DFT results

geikielite (magnesium titanate) (R-3) | r²SCAN0 | lattice parameter along the a axis 5.021 Å | c lattice constant 13.786 Å; vs expt.: a = 5.054, c = 13.905 Å (geikielite, powder, 298 K, after cooling from 890 C, X-ray diffraction)
V2ZnBa2O8 (P2_1/c) | DFT-HSE06 | calculated direct band gap 5.27 eV
monoclinic copper germanium sulfide | revPBE | lattice parameter along the a axis 6.549 Å | lattice parameter b 11.420 Å | c lattice constant 6.592 Å | β 109.16 °; vs expt.: a = 6.44, b = 11.32, c = 6.43 Å (on the paper's own axes)
BaCoF4 (Cmc21) | HSE06+D3 (remark: in its own antiferromagnetic order) | net spin moment 0.00 μB/atom
alpha-zirconium | B3LYP | B0 96 GPa; vs expt.: bulk modulus = 93.55 GPa (alpha (hcp), hydrostatic synchrotron XRD in diamond anvil cell)
MnBr2 (manganese(II) bromide) (P-3m1) | DFT-r2SCAN | c lattice constant 6.512 Å; vs expt.: c = 6.272 Å (CdI2 type)
NH6AsO4 (I-42d) | HSE06+D3 | formation energy from the elements -0.94 eV/atom; vs expt.: formation enthalpy = -1059.8 kJ/mol, or -0.91534 eV/atom (single crystal, 298.15 K)
orthorhombic platinum monogermanide | revPBE+D3 | lattice parameter along the a axis 5.722 Å | lattice parameter b 3.686 Å | c lattice constant 6.062 Å; vs expt.: a = 5.719, b = 3.697, c = 6.084 Å (diffraction, on the paper's own axes)
Li2MoO4 (R-3) | PBE+U | formation energy from the elements -2.27 eV/atom; vs expt.: formation enthalpy = -1521 kJ/mol, or -2.252 eV/atom (hexagonal)
Bi2ZnB2O7 (bismuth zinc oxyborate) (Pba2) | vdW-DF-cx | calculated VBM–CBM gap 2.46 eV; vs expt.: Bi2ZnB2O7 (phase not stated): band gap = 3.03 eV
TiCl4 (titanium tetrachloride) (P2_1/c) | vdW-DF3-opt2 | lattice parameter along the a axis 9.533 Å | lattice parameter b 6.389 Å | c lattice constant 9.547 Å | β 102.10 °
vacancy-ordered double perovskite rubidium hexabromostannate (Fm-3m) | BEEF-vdW | formation energy from the elements -1.26 eV/atom
α-tin monoxide | HSE06+D3 | formation energy from the elements -1.29 eV/atom; vs expt.: formation enthalpy = -285.8 kJ/mol (298 K)
magnetite (Fe3O4) (Fd-3m) | vdW-DF2 | m_spin(Fe) 3.42 Bohr magnetons; vs expt.: ordered moment = 3.82 μB (single crystal, for Fe, 298 K, A (tetrahedral) site, 1.2% Ti, room temperature uncertain)
B2 cobalt aluminide | MS2 | cell volume per atom 11.4 Å^3/atom
CdO (Fm-3m) | DFT (LDA) (remark: the same as without the splitting, since it is a metal in LDA) | maximum phonon frequency at Γ with the non-analytical term correction 269 1/cm; vs expt.: zone-centre LO phonon = 527 cm⁻¹ (cubic)